Ge5C in P-62m, no. 189, biaxial ε_∥ = -1%, (0001) plane
functional: DFT-PBE
V/N: 18.9 Å3/atom

cubic BaZrO3 in Pm-3m, no. 221
functional: CHGNet 0.3.0 (machine-learned potential)
V/N: 15.4 Å3/atom
measured: volume = 14.73 Å³/atom (diffraction)

ScAlN2 in P3m1, no. 156, uniaxial strain ε = -3.6% along [11-20]
functional: PET-OMAD-S (machine-learned potential)
V/N: 12.1 Å3/atom

LiNiP in P4/nmm, no. 129
functional: BLYP
V/N: 14.4 Å3/atom

Mn2CrCSi in I4/mcm
functional: DFT-PBE
V/N: 10.7 Å3/atom

MnFe2Ge in Fm-3m
functional: PET-OMat-S (machine-learned potential)
remark: not the ground state
V/N: 11.5 Å3/atom

ScPb2BiO6 in Fm-3m, no. 225
functional: SevenNet-0 (machine-learned potential)
V/N: 14.6 Å3/atom

BaS in P63/mmc, no. 194, starting from the wurtzite structure
functional: DFT-PBEsol
V/N: 38.6 Å3/atom
measured: BaS (Fm-3m): volume = 32.58 Å³/atom (diffraction)